With LAK, we obtain for tetragonal Pb3Sn2Te6Zn (P4mm) a calculated band gap of 0.00 eV.
Calculations on orthorhombic LuNbO4 (Pmc21) with MACE-MPA-0 (machine-learned potential) yield a G_VRH of 64.17 GPa, a polycrystalline Young's modulus (Hill) of 166.3 GPa, a Poisson's ratio (Voigt–Reuss–Hill average) of 0.296, a polycrystalline P-wave velocity of 5.428 km/s, a polycrystalline transverse sound velocity of 2.922 km/s and a Debye temperature Θ_D from the average sound velocity of 421.6 K.
Calculations on trigonal ordered Sc0.25Al0.75N (P3m1) with DFT-PBE yield a calculated E_g (direct) of 3.071 eV.
Calculations on rock-salt OZn (Fm-3m) with CHGNet 0.3.0 (machine-learned potential) yield a polycrystalline P-wave velocity of 5.617 km/s, a polycrystalline transverse sound velocity of 2.494 km/s and a Debye temperature Θ_D from the average sound velocity of 387.0 K. Measurements on OZn (P63mc) find a Debye temperature of 440 K (calorimetric, adiabatic calorimetry below 20 K). Measurements on OZn (wurtzite, P63mc) find a transverse speed of sound of 2945 m/s. Measurements on OZn (zincite, P63mc) find a longitudinal speed of sound of 6.4 km/s.
Calculations on monoclinic F2K2Ni2O3 (C2/m) with PBE+U yield a maximum spin magnetic moment on a single atom of 2.030 μ_B.
With DFT-PBE, we obtain for tetragonal CHfNNb (P4/mmm) a volume of 11.5 Å3/atom.
With DFT (r2SCAN), we obtain for triclinic H7Na5O18Se4 (P-1) (+1.2% equibiaxial strain in (010)) an a-axis length of 5.994 angstrom, a b lattice parameter of 7.189 angstrom, a c-axis lattice parameter of 9.952 angstrom, a D_calc of 2.998 g cm⁻³, a mean nearest-neighbor separation of 1.506 angstrom and a minimum first-shell distance around Na of 2.264 angstrom. Experiment gives H7Na5O18Se4 (P-1) a = 5.954 Å (diffraction, on the paper's own axes).
Calculations on monoclinic CdS6Sn5 (Pm) (+0.75% equibiaxial strain in (010)) with rVV10 yield an electron band mass of 0.32 mₑ.
With RPBE, we obtain for monoclinic GeSiSnTe6 (Cc) (remark: doubtful: it includes the strain energy of another functional's geometry) a formation energy of -0.02 eV per atom.
Calculations on trigonal Co2MgO3 (P3m1) with AM05+U yield a maximum spin magnetic moment on a single atom of 2.736 μ_B.
With DFT-PBEsol, we obtain for rhombohedral InN4ScY2 (R3m) (at a pressure of 4 GPa) an electron band mass of 0.36 mₑ.
Calculations on rhombohedral OPYZn (R-3m) (-0.8% equibiaxial strain in (10-10)) with PET-OMAD-S (machine-learned potential) yield a volume of 15.8 Å3/atom.
Calculations on trigonal AlGa3N6Y2 (P3m1) with PET-OMat-S (machine-learned potential) (remark: without LO-TO splitting) yield a top zone-centre optical mode of 641 cm^-1.
With DFT (r2SCAN), we obtain for monoclinic CdMg2O4Zn (Pm) (-0.8% equibiaxial strain in (001)) a volume of 12.7 Å3/atom.
Calculations on cubic Hf2LaNaO6 (Fm-3m) (at a pressure of 12 GPa) with DFT (r2SCAN) yield a G_VRH of 111.0 GPa, a polycrystalline Young's modulus (Hill) of 287.1 GPa, a C11 of 482.5 GPa, a C12 of 104.9 GPa and a C44 of 76.65 GPa.
Calculations on Zr3VTi4Si8 (Pmm2) with DFT (r2SCAN) yield a calculated band gap of 0.00 eV.